With DFT-r2SCAN, we obtain for MgCd3Te4 [Pc] a cell volume per atom of 34.9 Å^3/atom.

As measured, MgMoN2 (P63/mmc) has a volume of 9.68 Å³/atom (298 K, diffraction). With PET-OMAD-S (machine-learned potential), we obtain for the magnesium molybdenum nitride MgMoN<sub>2</sub> [P-6m2, hexagonal] a cell volume per atom of 9.9 Å^3/atom.